Computed values

intermetallic Ta5Nb2 in I4/mmm, #139, -4.5% biaxial strain in the (001) plane by rMS-RPBEl (remark: doubtful: the average over energy may be far from the value at the Fermi level itself, and can even change the other way) -> density of states N(E) averaged over approximately E_F ± 0.2 eV 1.334 states/eV per atom
Ag2MnGeSe4 in I-42m by hybrid DFT (HSE06) -> computed band gap 0.99 eV
LiLa2TaO6 (lithium lanthanum tantalum oxide) in P21/c, #14, at 3 GPa by revPBE0 -> average volume per atom 12.8 Å³/atom
Pt5PbP (platinum lead phosphide) in P4/mmm, #123, -1.2% biaxial strain in the (110) plane by r2SCAN+rVV10 -> average volume per atom 16.0 Å³/atom
Tl2LiMnH6 (thallium lithium manganese hydride) in P-3m1, #164 by hybrid DFT (HSE06) (remark: doubtful: it includes the strain energy of another functional's geometry) -> formation enthalpy 0.14 eV per atom
1T-PtS2 in P-3m1 by r2SCAN+D3(BJ) -> average volume per atom 18.5 Å³/atom [lab value: volume = 18.26 Å³/atom (diffraction)]
Na2AgTlF6 (sodium silver thallium fluoride) in R3, #146, at 2.5 GPa by SG4 -> m_e* 0.58 m0
InGaSbAs in Pmm2 by DFT (PBEsol) -> average volume per atom 28.4 Å³/atom
intermetallic TmZnIn in P63/mmc, #194 by MACE-MPA-0 (machine-learned potential) -> lowest zone-center optical phonon frequency (negative if imaginary) -84.10 cm^-1
GeIBr2 in C2/m by HSE06+D3 -> m_e* 1.02 m0
intermetallic CrCu3 in Pm-3m, #221, on the lattice of CrIr3 by PET-OMat-S (machine-learned potential) -> Voigt–Reuss–Hill shear modulus 29.06 GPa, aggregate Young's modulus Y (VRH) 77.47 GPa, single-crystal elastic constant C11 96.65 GPa, single-crystal elastic constant C12 67.58 GPa, single-crystal elastic constant C44 46.07 GPa, Poisson's ratio (Voigt–Reuss–Hill average) 0.333
Cd2Pb4Se3S3 in P1, #1, on the lattice of Cd2Hg4Se3S3 by M06-SX -> computed band gap 1.91 eV
SbBTe in R-3m, #166 by HISS -> computed band gap 0.00 eV
LaNa3Te3 in R-3 by DFT (r2SCAN) -> formation enthalpy -1.38 eV per atom
Nb5MnIr4 in P4/mmm by DFT (LDA) (remark: doubtful: it includes the strain energy of another functional's geometry) -> formation enthalpy -0.40 eV per atom
K2TaI6 in Fm-3m by MACE-MPA-0 (machine-learned potential) -> average volume per atom 42.1 Å³/atom
Zr2NbSb (zirconium niobium antimonide) in P4/mmm, #123 by MS-B86bl -> average volume per atom 20.9 Å³/atom
Hf3P4 in C2/m by DFT (PBEsol) -> average volume per atom 19.5 Å³/atom
Fe2Co3PtNi2 in Pmm2 by hybrid DFT (HSE06) (remark: doubtful: it relaxed to a cell whose proportions differ from the given one's by over 8%) -> density of states N(E) averaged over approximately E_F ± 0.2 eV 0.251 states/eV per atom, spin polarization near the Fermi level -25.66 %, largest atomic spin magnetic moment 3.409 μB
Pb2CoTeO6 in R-3, #148, +1.2% uniaxial strain along [0001] by DFT (r2SCAN) -> largest atomic spin magnetic moment 2.696 μB, E_strain 0.909 meV atom⁻¹, uniaxial stress σ (positive in tension) 2.056 GPa [lab value: Pb2CoTeO6 (P21/c): ordered moment = 2.43 μB (for Co, at 5 K, by neutron diffraction, on a powder)]
SrPbCl6 (strontium lead chloride) in R-3, #148 by DFT (r2SCAN) (remark: doubtful) -> hole effective mass (harmonic mean over directions) 6.744 m0
B1 ZrN by LAK -> average volume per atom 12.4 Å³/atom [lab value: volume = 11.99 Å³/atom (diffraction)]
intermetallic Pd9AgBi2 in P4/mmm, #123 by DFT (PBEsol) -> density of states N(E) averaged over approximately E_F ± 0.4 eV 0.649 states/eV per atom, Voigt–Reuss–Hill shear modulus 47.29 GPa, aggregate Young's modulus Y (VRH) 129.3 GPa, single-crystal elastic constant C11 202.0 GPa, single-crystal elastic constant C12 145.7 GPa, single-crystal elastic constant C13 142.5 GPa
Pb3Si in Pmma by DFT (PBEsol) -> computed band gap 0.00 eV